Calculated properties

When TlInO2 (Ima2, orthorhombic) is calculated with DFT-PBEsol, the average volume per atom is 18.2 Å³ per atom.

Experimentally, unstrained Mg3BN3 (P63/mmc) has a volume of 12.46 Å³/atom (diffraction). When Mg3BN3 (P4/mmm) (+0.5% uniaxial strain along [001]) is calculated with DFT-HSE06, the average volume per atom is 10.7 Å³ per atom.

We ran r2SCAN+rVV10 on Ni3P2 (P-4m2) (+2% uniaxial strain along [100]) and found that its average volume per atom is 12.0 Å³ per atom.

We ran r2SCAN+rVV10 on W2Mo2Se3Te5 (P3m1) and found that its average volume per atom is 23.8 Å³ per atom.

In experiments on unstrained FePt3 (Pm-3m), the volume is 14.42 Å³/atom (diffraction). We ran PET-OMat-S (machine-learned potential) on FePt3 (I4/mmm, tetragonal) (biaxial ε∥ = +1.5%, (001) plane) and found that its average volume per atom is 15.1 Å³ per atom.

We ran DFT-PBEsol on Mn2C (Pnnm, orthorhombic) (under uniaxial strain of -0.8% in the [010] direction) and found that its average volume per atom is 9.3 Å³ per atom.

When MnAu2Sn (Fm-3m, cubic) (under uniaxial strain of -1.5% in the [111] direction) is calculated with MS2, the average volume per atom is 18.0 Å³ per atom.

We ran HSE06+D3(BJ) on TaMo3S7Se (P3m1, trigonal) and found that its average volume per atom is 17.3 Å³ per atom.

Experiment gives Fe2N (P-31m) a volume of 9.75 Å³/atom (diffraction). We ran PET-OMat-S (machine-learned potential) on orthorhombic diiron nitride and found that its average volume per atom is 9.2 Å³ per atom.

We ran DFT-PBEsol on SrCu2O2 (I4_1/amd, tetragonal) (biaxial ε∥ = +1%, (001) plane) and found that its average volume per atom is 14.5 Å³ per atom.

When Ca4Cd2As2BiSb (Cm) is calculated with PET-OMAD-S+D3(BJ) (machine-learned potential), the average volume per atom is 25.6 Å³ per atom.

Experiment gives unstrained LuNi5 (P6/mmm) a volume of 13.39 Å³/atom (diffraction). We ran DFT-PBEsol on LuNi5 (P6/mmm, hexagonal) (under uniaxial strain of +1% in the [0001] direction) and found that its average volume per atom is 12.8 Å³ per atom.

We ran r2SCAN+rVV10 on YFeIrSi2 (I-4m2) and found that its average volume per atom is 15.5 Å³ per atom.

We ran PET-OMat-S (machine-learned potential) on Pb5S2Se2Te (R3m, rhombohedral) and found that its average volume per atom is 29.8 Å³ per atom.

We ran PET-OMat-S (machine-learned potential) on TiPt6Ge6 (P6/mmm, hexagonal) and found that its average volume per atom is 17.0 Å³ per atom.

When BBr3 (P63/m) (at 8 GPa) is calculated with PBEsol+D3, the average volume per atom is 20.8 Å³ per atom.

We ran MACE-MPA-0 (machine-learned potential) on Ca2RuTaO6 (C2/m, monoclinic) and found that its average volume per atom is 12.3 Å³ per atom.

When Ir3Si4 (R-3m, rhombohedral) is calculated with DFT-r2SCAN, the average volume per atom is 15.3 Å³ per atom.

When Hf3FeIr2 (P4/mmm, tetragonal) is calculated with DFT-PBEsol, the average volume per atom is 16.4 Å³ per atom.

When Ca4Zr3O10 (I4/mmm) is calculated with MACE-MPA-0 (machine-learned potential), the average volume per atom is 14.6 Å³ per atom.

Experimentally, HgS (F-43m) has a volume of 25.05 Å³/atom (diffraction). We ran DFT-HSE06 on mercuric sulfide (Pm-3m, cubic) and found that its average volume per atom is 20.1 Å³ per atom.

We ran r2SCAN+rVV10 on ordered PbSe0.5Te0.5 (P3m1, trigonal) and found that its average volume per atom is 39.4 Å³ per atom.

When C10H8N2 (P21/c) is measured, the volume is 10.67 Å³/atom (100 K, diffraction). We ran PET-MAD-S 1.6+D3(BJ) (machine-learned potential) on C10H8N2 (P2_1/c, monoclinic) and found that its average volume per atom is 10.2 Å³ per atom.

When Sc2Bi2Sb2S9 (Cm, monoclinic) is calculated with r2SCAN+D3(BJ), the average volume per atom is 24.0 Å³ per atom.

When Nb2IrAl3 (P6_3/mmc, hexagonal) is calculated with DFT-PBEsol, the average volume per atom is 15.3 Å³ per atom.

When GaIn5As3Sb3 (Pmm2, orthorhombic) (under uniaxial strain of +1.2% in the [100] direction) is calculated with N12, the average volume per atom is 30.5 Å³ per atom.

We ran HISS on PdCo3SiGe3 (Cm, monoclinic) (biaxial ε∥ = -2.4%, (100) plane) and found that its average volume per atom is 12.8 Å³ per atom.

We ran DFT (LDA) on Mn2CoAl3 (P4/mmm, tetragonal) (remark: doubtful: it relaxed to a cell whose proportions differ from the given one's by over 8%) and found that its average volume per atom is 11.7 Å³ per atom.

We ran DFT-HSE06 on Ba6ZrO8 (Fm-3m) and found that its average volume per atom is 20.7 Å³ per atom.

We ran DFT-PBEsol on B5Al3PSb7 (Pmm2, orthorhombic) (under uniaxial strain of -1.6% in the [100] direction) and found that its average volume per atom is 20.7 Å³ per atom.

When HfTaMoS6 (R3, rhombohedral) is calculated with r2SCAN+rVV10, the average volume per atom is 20.7 Å³ per atom.

When Pb4Zr3O10 (I4/mmm, tetragonal) is calculated with DFT-HSE06, the average volume per atom is 14.8 Å³ per atom.